First-principles data

With SevenNet-0 (machine-learned potential), we obtain for Ba3Mg3In2Ga [P-62m] (biaxially strained by +1% in the (11-20) plane) a volume of 33.3 Å³/atom.
Calculations on SnZnGe2O6 [R3] (R3 order with 42% unlike pairs) with SevenNet-l3i5 (machine-learned potential) yield a volume of 15.2 Å³/atom.
Calculations on Ba6ZrO8 [Fm-3m] with HSE yield a volume of 20.7 Å³/atom.
With r²SCAN, we obtain for ScHfN [P-6m2] a volume of 15.4 Å³/atom.
With r²SCAN, we obtain for Ta4BC [P4/mbm] a volume of 13.2 Å³/atom.
With GGA-PBEsol, we obtain for Te [Pm-3m] (under an applied pressure of 1.5 GPa) a volume of 30.5 Å³/atom. Experimentally, Te (P3121) at ambient pressure has a volume of 33.99 Å³/atom (diffraction).
With r²SCAN, we obtain for CdHfO3 [R3] (ordered R3 structure with 88% unlike-atom pairs) a volume of 12.9 Å³/atom.
With rVV10, we obtain for CSe2 [Pnma] (under an applied pressure of 2 GPa) a volume of 24.6 Å³/atom.
Calculations on WAl5 [R32] (biaxially strained by +1% in the (10-10) plane) with PET-OMAD-S (machine-learned potential) yield a volume of 15.4 Å³/atom.
Calculations on Ta4Pd [I4/m] (under an applied pressure of 10 GPa) with HSE yield a volume of 16.7 Å³/atom.
With r²SCAN, we obtain for V7Ni [Im-3m] a volume of 12.8 Å³/atom.
With GGA-PBEsol, we obtain for MoNi3Cu4 [P-4m2] a volume of 11.5 Å³/atom.
With GGA-PBEsol, we obtain for NbMoSi [Pnma] (under an applied pressure of 10 GPa) a volume of 14.6 Å³/atom.
Calculations on C4H9NS3 [P212121] with HSE06+D3 yield a volume of 12.1 Å³/atom.
Calculations on TiCo2NiSi5 [P3m1] (+1.6% uniaxial strain along [11-20]) with GFN1-xTB (tight binding) yield a volume of 14.1 Å³/atom.
Calculations on gamma-nitrogen (N) (under an applied pressure of 2 GPa) with rVV10 (remark: doubtful: two programs disagree under rVV10) yield a volume of 15.7 Å³/atom.
Calculations on PtAgIr6 [P4/mmm] with r2SCAN-L yield a volume of 15.0 Å³/atom.
Calculations on CrSeO6 [P4/mmm] with GGA-PBEsol yield a volume of 11.7 Å³/atom.
With r²SCAN, we obtain for Ag2ScAlSTe3 [P1] a volume of 29.5 Å³/atom.
With HSE, we obtain for Zr4FeIr3 [I4/mmm] a volume of 17.5 Å³/atom.
With r²SCAN, we obtain for NbW4Si3C8 [P3m1] a volume of 12.1 Å³/atom.
With MACE-MPA-0+D3(BJ) (machine-learned potential), we obtain for Ba2MoO5 [I4mm] a volume of 18.8 Å³/atom.
With BEEF-vdW, we obtain for NaBe4As3 [P4/mmm] a volume of 16.5 Å³/atom.
Calculations on WPd4 [I4/m] with r2SCAN+rVV10 yield a volume of 14.6 Å³/atom.